First-principles data

Formula & Space group & Case & Theory & Remark & Result & lab value \\
\hline
BrNTh & P4/nmm & (001) plane strained biaxially by -1.5% & LDA & doubtful: it relaxed to a cell whose proportions differ from the given one's by over 8%; without LO-TO splitting & highest-frequency Γ mode without LO–TO splitting 577 cm^-1 & - \\
BN & F-43m & -1.5% uniaxial strain along [111] & PBE0-1/3 & - & theoretical E$_{g}$^dir 12.04 eV & BN (hexagonal (h-BN), P63/mmc): smallest direct gap = 6.4 eV (film, 300 K, photocurrent spectroscopy) \\
Pb$_{4}$S$_{3}$Se$_{2}$Sn & Imm2 & (100) plane strained biaxially by -1% & HSE06 & - & theoretical band-gap energy 0.41 eV & - \\
HfS$_{3}$Se$_{5}$V$_{3}$ & Pm & - & r2SCAN+D3(BJ) & - & theoretical band-gap energy 0.00 eV & - \\
CuNbRh$_{2}$ & Fm-3m & - & optB86b-vdW & - & theoretical band-gap energy 0.00 eV & - \\
InO$_{4}$Ta & F-43m & - & OFR2 & - & theoretical E$_{g}$^dir 4.214 eV & - \\
GeMn$_{2}$Pt & P4/mmm & - & AM05 & - & magnetization M 1.30 μ_B/atom & - \\
AlNb$_{6}$Ta & Cmmm & - & PBEsol & - & bulk resistivity at room temperature 55.9 μΩ cm & - \\
N$_{2}$Sr$_{3}$ & R-3c & - & PBEsol & - & lowest zone-centre optic mode frequency (negative when imaginary) 89.79 cm^-1; average κ$_{L}$ at 300 K 3.775 W m⁻¹ K⁻¹; κ$_{L}$ perpendicular to c at 300 K 3.574 W m⁻¹ K⁻¹; c-axis phonon thermal conductivity κ$_{ph}$ at T = 300 K 4.177 W m⁻¹ K⁻¹; direction-averaged lattice contribution to the thermal conductivity at 300 K with every element isotopically pure 3.782 W m⁻¹ K⁻¹ & - \\
SrMg2H6 & P-31m & - & PET-OMat-S+D3(BJ) (machine-learned potential) & - & ΔE$_{f}$ -0.36 eV atom⁻¹ & - \\
Cu$_{2}$OSe & I-42d & - & r²SCAN & - & mass per unit volume 6.152 g/cc; average nearest-neighbor distance 2.049 angstrom; cell parameter a 4.870 angstrom; cell length c 10.11 angstrom; mean bond length between the Cu site and its 2 nearest neighbours 1.939 angstrom & - \\
RbK3N4F2 & Cm & at 5 GPa & LDA & - & theoretical band-gap energy 0.00 eV & - \\
Al5N2PAs2 & R3m & at 4 GPa & N12 & - & mean atomic volume 15.7 Å³/atom & - \\
Bi$_{2}$S$_{3}$Sb$_{2}$Te$_{3}$ & R-3m & - & LDA & - & elastic constant C$_{44}$ 34.27 GPa; Poisson's ratio from the Hill-averaged bulk and shear moduli 0.258 & - \\
ordered PbGe$_{0.6}$Si$_{0.4}$ & R3m & cell parameters taken from Sn$_{5}$Ge$_{3}$Si$_{2}$ & LDA & doubtful & electronic density of states near the Fermi level (within about 0.2 eV) 0.418 states/eV per atom & - \\
CdHg$_{2}$MgSeTe$_{3}$ & Cm & - & r²SCAN & - & electron effective mass m* 0.06 m₀ & - \\
AlB$_{2}$Mn$_{2}$ MAB phase & Cmmm & - & HSE06 & - & electronic density of states near the Fermi level (within about 0.2 eV) 0.103 states/eV per atom; spin polarization near the Fermi level 99.22 %; highest spin magnetic moment among all atomic sites 0.624 μ_B & ordered moment = 0.71 μB (for Mn, 1.6 K, neutron powder diffraction) \\
AcBrS & P4/nmm & +1.2% axial strain in the [001] direction & vdW-DF2 & - & mean atomic volume 34.6 Å³/atom & - \\
GeO$_{2}$ & P-3m1 & - & LDA & - & lowest zone-centre optic mode frequency (negative when imaginary) 417.4 cm^-1 & - \\
Zr2CP & P4/mmm & - & MS0 & - & theoretical band-gap energy 0.00 eV & - \\
BeCdSe$_{4}$Zn$_{2}$ & R3m & - & PBEsol & - & elastic constant C$_{13}$ 40.23 GPa; elastic constant C$_{33}$ 126.8 GPa; elastic constant C$_{44}$ 22.00 GPa; Poisson's ratio from the Hill-averaged bulk and shear moduli 0.319; longitudinal wave velocity of the polycrystalline aggregate 4.287 km/s; isotropic aggregate V$_{S}$ 2.212 km/s & - \\
FeIn & P6/mmm & - & PBEsol & - & electronic density of states near the Fermi level (within about 0.2 eV) 0.704 states/eV per atom; spin polarization near the Fermi level -43.02 %; highest spin magnetic moment among all atomic sites 2.051 μ_B & - \\
Ag$_{2}$S$_{3}$Si & Cmc2$_{1}$ & - & MACE-MPA-0 (machine-learned potential) & - & mean atomic volume 22.1 Å³/atom & - \\
Li$_{2}$O & P4$_{2}$/mnm & - & HSE06 & - & theoretical band-gap energy 5.21 eV & Li2O (Fm-3m): band gap = 8.0 eV \\